Computed values

| crystal | symmetry | system | theory | result | experiment |
|---|---|---|---|---|---|
| Ta₅Mo₆Fe | Immm, #71 | - | PBEsol+DMFT at 600 K with a fixed double counting | DMFT magnetic-ion character of the band-edge states (lesser of the two edge values, 0 if there is no gap or a broad band defines it) 0.00 % | - |
| Ca₄Bi₂O | I4/mmm, #139 | - | G0W0 with spin-orbit coupling | calculated band gap 1.49 eV | - |
| La₃Mo₁₄O₃₀ | P1, #1 | - | r2SCAN+U | D_calc 6.38 g cm⁻³; decomposition energy (negative if stable) 76 meV per atom | - |
| Bi2CuO4 | P4/ncc | - | r2SCAN+U+rVV10 | bulk modulus B0 67 GPa | - |
| ZrIrBi | F4̄3m, #216 | - | hybrid DFT (HSE06) | calculated minimum vertical gap between the valence and conduction bands 0.91 eV | - |
| BaBi2O6 | P-31m | - | mBJ | calculated Eg^dir − Eg (mBJ) 0.01 eV | - |
| Mg₆GeO₈ | Fm3̄m, #225 | gap: G0W0, wavelength: 150, thickness: 500 | r2SCAN with independent particles and G0W0's gap, where absorption reaches 1 per μm | threshold energy hν for an absorption coefficient of 1 per micron 7.61 eV | - |
| ScMn₆GaGe₅ | P6̄m2, #187 | - | DFT (r2SCAN) | volume 14.3 Å^3/atom | - |
| MnFe₂Co₃ | P4/mmm, #123 | - | PBEsol+DMFT at 600 K with a fixed double counting | DMFT magnetic-ion character of the band-edge states (lesser of the two edge values, 0 if there is no gap or a broad band defines it) 0.00 % | - |
| Ba₃Bi₂TeO₉ | P3̄c1, #165 | - | DFT (r2SCAN) | heat of formation -2.10 eV/atom | - |
| Ta₅Ga₂C₃ | R3̄m, #166 | (011̄2) surface plane | DFT (r2SCAN) | surface energy per unit area 2.09 J/m^2 | - |
| ScV₂O₆ | Cm, #8 | - | r2SCAN+U | bulk modulus B0 47 GPa | - |
| HfTi₂O₆ | C2/m, #12 | - | r2SCAN+U | heat of formation -3.44 eV/atom | - |
| NaYMgWO₆ | P2₁, #4 | - | DFT (r2SCAN) | bulk modulus B0 141 GPa | - |
| Ca₂CrNbO₆ | P2₁/c, #14 | - | DFT (r2SCAN) | calculated band gap 1.98 eV | - |
| TiSn₂O₄ | P4₂/mbc, #135 | - | hybrid DFT (HSE06) | heat of formation -2.06 eV/atom | - |
| cubic AlAs | - | - | GW (G₀W₀@r2SCAN) | calculated band gap 2.45 eV | band gap 2.13 eV (zincblende, 300 K, indirect) |
| YCo₄B | P6/mmm, #191 | - | DFT (PBEsol) | net magnetization 0.57 μB per atom | saturation moment per atom 0.443 μB |
| Li2CaSiO4 | I-42m | - | hybrid DFT (HSE06) | calculated minimum vertical gap between the valence and conduction bands 7.70 eV; D_calc 2.95 g cm⁻³; decomposition energy (negative if stable) -9 meV per atom | - |
| BaSe₂S | P4̄2₁m, #113 | - | derived from diffusion Monte Carlo on cohesion (with LDA's fixed nodes) and from the RPA on formation and cohesion (on r2SCAN's orbitals) | amount by which the random phase approximation underestimates the cohesive energy 0.17 eV/atom | - |
| Cu3Se2 | P-421m | - | DFT (PBEsol) | volume 16.8 Å^3/atom | volume 17.54 Å³/atom (diffraction) |
| Sn₂O₃ | R3̄, #148 | - | r2SCAN+rVV10 | bulk modulus B0 40 GPa | - |
| YZrFe₄ | F4̄3m, #216 | - | DFT (r2SCAN) | largest atomic magnetic moment 2.56 μ_B; saturation magnetic polarisation Js 0.86 T; absolute spin polarisation at the Fermi level 13 % | - |
| ordered Mg₀.₂₅Cd₀.₂₅Zn₀.₅Te | I4̄2m, #121 | (103) surface plane | DFT (r2SCAN) | surface energy per unit area 0.43 J/m^2 | - |